Simulation summary

When Mg4AlIn3 (R-3m) is calculated with PET-MAD-S 1.6 (machine-learned potential), the formation enthalpy is -0.07 eV atom⁻¹.

We ran GGA-PBE on O-site N (site 3 of 4) in YLuSi2O7 (No. 5) (14.3% N) and found that its cell length a is 6.887 Å, its unit-cell edge length b is 8.980 Å, its c-axis lattice parameter is 4.808 Å, its avg. dopant–NN distance (2 neighbors) is 1.712 Å and its relative change in volume per atom is 1.696 %.

When a two-dimensional crystal of GaS is calculated with HSE06@PBE, the calculated widest DOS gap near the Fermi level EF is 3.232 eV and the calculated occupied-unoccupied gap is 3.232 eV.

We ran rSCAN on a neutral vacancy on the Mo sublattice in MoRuN2 (No. 194) (32-atom cell) and found that its average DOS within approximately ±0.4 eV of the Fermi level is 0.676 states/eV per atom.

When Mg-site Li in MgSc4CdAl2 (No. 166) (1 in 4) is calculated with LDA, the cell length a is 4.782 Å, the c-axis lattice parameter is 23.48 Å, the avg. dopant–NN distance (8 neighbors) is 2.887 Å and the relative change in volume per atom is -0.497 %.

When a film with its surfaces parallel to the (110) planes of ZnO (about 9 Å thick, with Mg for the outermost Zn) is calculated with GGA-PBEsol, the calculated band gap is 0.80 eV.

When Si-site In (site 2 of 2) in PdNiSi2 (No. 31) (1 in 16) is calculated with GGA-PBEsol (remark: doubtful: it includes the strain energy of another functional's geometry), the energy of substitution is 0.82 eV.

We ran GFN1-xTB (tight binding) on InGa3AlBP6 (No. 1) and found that its isotropic shear modulus μ (Hill approximation) is 40.94 GPa, its Young's modulus (Voigt–Reuss–Hill average) is 104.7 GPa, its highest Γ-point phonon frequency of the simulation cell is 519.6 1/cm, its Poisson's ratio (Voigt–Reuss–Hill average) is 0.279, its Vickers hardness (empirical model) is 6.183 GPa and its longitudinal wave speed cL in a polycrystal is 6.033 km/s.

We ran GGA-PBEsol on MgSnO2 (No. 11) and found that its calculated band gap is 1.71 eV.

When a two-dimensional crystal of WMoTe4 (No. 51) (1 layer) is calculated with r²SCAN+rVV10 (remark: doubtful: it includes the strain energy of another functional's geometry), the formation enthalpy is -0.11 eV atom⁻¹.

When the (110) surface of TiNbRu2 (P4/mmm) (8.6 Å film) is calculated with GGA-PBEsol, the average DOS within approximately ±0.2 eV of the Fermi level is 0.763 states/eV per atom.

We ran GGA-PBEsol on a film with its surfaces parallel to the (110) planes of CdO (about 8 Å thick) (remark: doubtful) and found that its z_max − z_min of the atomic positions is 6.424 Å.

In the lab, the (110) surface of InAs (F-43m) shows a surface energy of 0.43 J/m² (single crystal, (110) face, indentation). When InAs(110) (12.9 Å film) is calculated with MACE-MPA-0 (machine-learned potential), the surface energy σ is 0.47 J m-2.

We ran GGA-PBE on the (100) surface of ZrTiSi2 (Pmn21) (7.4 Å film) and found that its average DOS within approximately ±0.2 eV of the Fermi level is 0.600 states/eV per atom.

When V12SnGeSi2 (No. 202) is calculated with PET-OMat-S (machine-learned potential), the polycrystalline transverse sound velocity is 2.884 km/s and the Debye characteristic temperature from elastic data is 403.2 K.

When MnPtSb (F-43m) is measured, the ordered moment is 4.02 μB (half-Heusler, for Mn, spin moment only, XMCD sum rules). When half-Heusler MnPtSb is calculated with GGA-PBEsol, the average DOS within approximately ±0.2 eV of the Fermi level is 0.263 states/eV per atom, the average vF is 7.795 10⁵ m/s, the spin polarization P close to the Fermi level is 84.74 % and the largest on-site spin moment is 3.796 Bohr magnetons.

When Ga substituting for Si (site 4 of 5) in Sn3Si5 (P3m1) (1 in 20) is calculated with LDA, the average DOS within approximately ±0.4 eV of the Fermi level is 0.182 states/eV per atom.

We ran vdW-DF-cx on CoCuAl2(110) (No. 123) (10.2 Å film) and found that its E_vac − EF is 4.84 eV.

We ran GGA-PBEsol on CdZn3O4 (No. 38) and found that its average volume per atom is 13.3 Å³/atom.

In experiments on Ge (Fd-3m), the volume is 22.64 Å³/atom (298 K, diffraction). When diamond-cubic Ge (Fd-3m) is calculated with GGA-PBE, the average volume per atom is 24.1 Å³/atom.

When Br-site Te in CdI2-type MgBr2 (under -0.5% of biaxial strain in the (0001) plane, 1 in 18) is calculated with LDA (remark: doubtful: it includes the strain energy of another functional's geometry), the energy of substitution is 3.50 eV.

We ran GGA-PBE on TaNbO5(010) (No. 11) (5.7 Å film) and found that its calculated band gap is 2.18 eV.

We ran GGA-PBEsol on Ag2PdSn(11-20) (No. 156) (7.7 Å film) and found that its surface energy σ is 0.80 J m-2.

We ran r²SCAN on InGa3Sb3As (No. 38) and found that its average volume per atom is 28.9 Å³/atom.

When a neutral F vacancy (site 2 of 2) in ferruccite (NaBF4) (Cmcm) (36-atom cell) is calculated with HSE06@PBE, the calculated widest DOS gap near the Fermi level EF is 6.046 eV, the calculated occupied-unoccupied gap is 3.234 eV, the net spin magnetization integrated over the cell is 1 Bohr magnetons and the largest on-site spin moment is 0.136 Bohr magnetons.

We ran LDA on a sheet of 3R-TaSe2 (R3m) (1 layer) and found that its average DOS within approximately ±0.2 eV of the Fermi level is 0.785 states/eV per atom.

We ran GGA-PBE on In4AlP4As(11-20) (No. 160) (6.2 Å film) and found that its IP is 5.37 eV.

We ran GGA-PBEsol on GaAlB2N4 (Cm) and found that its frequency of the lowest Γ-point optical mode (negative values denote imaginary frequencies) is 188.5 1/cm and its mean electronic dielectric constant ε∞ is 5.154.

When YAl2Ge2 (No. 164) is calculated with SCAN, the average DOS within approximately ±0.4 eV of the Fermi level is 0.293 states/eV per atom.

We ran LDA on MoSeTe (No. 160) and found that its formation enthalpy is -0.42 eV atom⁻¹.

We ran GGA-PBEsol on a neutral Sn vacancy in Sn3SiO8 (R-3) (24-atom cell) and found that its average outward displacement of the defect's nearest neighbors is 0.113 Å and its maximum atomic displacement in the host lattice is 0.260 Å.

When Li4SSe(11-20) (No. 166) (10.4 Å film) is calculated with revTPSS, the calculated direct band gap is 3.378 eV.